At the PET-OMat-S (machine-learned potential) level, Hf2CN [No. 8] shows a cell volume per atom of 12.1 Å³ per atom.
At the GGA-PBEsol level, AlNi2As [No. 26] shows an electronic DOS in a window of about ±0.2 eV centered on the Fermi energy of 0.347 states/eV per atom.
According to PET-MAD-S 1.6 (machine-learned potential), CdAlMg14 [No. 187] has a cell volume per atom of 21.9 Å³ per atom.
At the r²SCAN level, monoclinic MnSb2S4 (-0.75% (001) biaxial strain) shows a magnetic moment of 0.71 μB per atom.
At the GGA-PBE level, SnPbSrBaO6 [No. 156] shows an electron effective mass m* of 0.46 m_e.
At the rev-vdW-DF2 level, PHF2 [No. 19] (-1% (001) biaxial strain) (remark: doubtful) shows an electron effective mass m* of 0.97 m_e.
At the GGA-PBE level, Ti2SrSnO6 [No. 225] (remark: doubtful) shows a hole effective mass (harmonic mean over directions) of 0.692 m_e.
Measurements on Mn (I-43m) find an ordered moment of 1.7 μB (for Mn). At the optB86b-vdW level, manganese (Mn) [No. 229] (remark: not the ground state) shows an electronic DOS in a window of about ±0.2 eV centered on the Fermi energy of 2.043 states/eV per atom, a mean carrier speed at the Fermi energy of 2.846 10⁵ m/s, a degree of spin polarisation around EF of 37.40 % and a highest spin magnetic moment among all atomic sites of 0.644 Bohr magnetons.
At the GGA-PBE level, AgLiKI3 [No. 25] shows a cell volume per atom of 37.2 Å³ per atom.
In the lab, V2C (Pbcn) shows a volume of 10.99 Å³/atom (diffraction). At the r²SCAN level, divanadium carbide (V2C) [No. 164] shows a cell volume per atom of 10.8 Å³ per atom.
According to GW (G₀W₀@PBE), PZT 50/50 (Pb2ZrTiO6) [No. 99] (uniaxial [001] strain of -3%) has a calculated energy band gap of 3.59 eV.
At the GGA-PBE level, IrPt [Pm-3m] shows a cell volume per atom of 15.4 Å³ per atom.